{"formula": "CsCu2Br3", "sg": "Cmcm", "xc": "PBE+rVV10L", "calculated electronic band gap [eV]": 1.74, "expt.": "optical gap = 3.89 eV (powder, photoluminescence excitation peak at room temperature)"}
{"formula": "ZB GaAs", "xc": "GGA-PBE", "calculated electronic band gap [eV]": 0.15, "expt.": "band gap = 1.42 eV (cubic, direct)"}
{"formula": "AlB5P6", "sg": "P-62m", "case": "at 4 GPa", "xc": "PBE+D3", "calculated electronic band gap [eV]": 0.00}
{"formula": "PbCdSeTe", "sg": "R3m", "case": "under biaxial strain of -2.4% in the (10-10) plane", "xc": "mBJ", "calculated electronic band gap [eV]": 0.62}
{"formula": "Cu4In", "sg": "P-6m2", "xc": "r2SCAN meta-GGA", "calculated electronic band gap [eV]": 0.00}
{"formula": "TiO2", "sg": "P4_2/nmc", "xc": "vdW-DF-cx", "calculated electronic band gap [eV]": 2.40, "expt.": "TiO2 (phase not stated): band gap = 3.03 eV (0 K, direct)"}
{"formula": "V3GeSe8", "case": "freestanding sheet", "xc": "DFT-LDA", "calculated electronic band gap [eV]": 0.00}
{"formula": "CdHgZnSe3", "sg": "P3m1", "xc": "HSE06+D3(BJ)", "calculated electronic band gap [eV]": 0.78}
{"formula": "ordered AlTa0.5Nb0.5O4", "sg": "Pnc2", "case": "+1.5% biaxial (100) strain at constant perpendicular cell length", "xc": "HSE06@PBE", "calculated electronic band gap [eV]": 4.86}
{"formula": "RbCl", "sg": "Fm-3m", "case": "lattice fixed to that of KCl", "xc": "HSE06@PBE", "calculated electronic band gap [eV]": 6.82, "expt.": "unstrained RbCl (Fm-3m): band gap = 8.5 eV"}
{"formula": "GeSiO4", "sg": "C2221", "xc": "HSE06@PBE", "calculated electronic band gap [eV]": 6.14}
{"formula": "BC2N", "sg": "Pmm2", "case": "uniaxial ε_[010] = +4.5%, ε⊥ = 0", "xc": "GW (G0W0@PBE)", "calculated electronic band gap [eV]": 2.59, "expt.": "unstrained BC2N (phase not stated): band gap = 2.0 eV"}
{"formula": "AlBP2", "sg": "C2/m", "case": "+2% strain applied along the [010] axis", "xc": "rev-vdW-DF2", "calculated electronic band gap [eV]": 0.00}
{"formula": "Mg3Be3Zn2S8", "sg": "C2/m", "case": "pressure: 4 GPa", "xc": "HSE06@PBE", "calculated electronic band gap [eV]": 1.90}
{"formula": "SnZnO2", "sg": "P4mm", "case": "pressure: 6 GPa", "xc": "HSE06@PBE", "calculated electronic band gap [eV]": 1.24}
{"formula": "Ag5CuSn2", "sg": "P2_1/m", "case": "+1.2% strain applied along the [001] axis", "xc": "r2SCAN meta-GGA", "calculated electronic band gap [eV]": 0.00}
{"formula": "Sc3YIn2Ga3N9", "sg": "P31m", "case": "uniaxial ε_[1-100] = -3%, ε⊥ = 0", "xc": "GGA-PBEsol", "calculated electronic band gap [eV]": 1.65}
{"formula": "GeSn5N8", "sg": "F-43m", "xc": "DFT-LDA", "calculated electronic band gap [eV]": 0.40}
{"formula": "ZrV2N3", "sg": "I4/mmm", "case": "lattice fixed to that of ZrTi2N3", "xc": "rSCAN", "calculated electronic band gap [eV]": 0.00}
{"formula": "L21 LuAu2In", "xc": "GGA-PBEsol", "calculated electronic band gap [eV]": 0.00}
{"formula": "SrGeO2", "case": "sheet", "xc": "HSE06 hybrid DFT", "calculated electronic band gap [eV]": 2.93}
{"formula": "ordered Zr0.25Ti0.75O2", "sg": "C222", "case": "-2.4% strain applied along the [001] axis", "xc": "revTPSS", "calculated electronic band gap [eV]": 2.41}
{"formula": "ScAlO3", "sg": "R3c", "xc": "GW (G0W0@PBE)", "calculated electronic band gap [eV]": 7.38}
{"formula": "YSiGeNbO8", "sg": "I-4m2", "xc": "HSE06 hybrid DFT", "calculated electronic band gap [eV]": 4.64}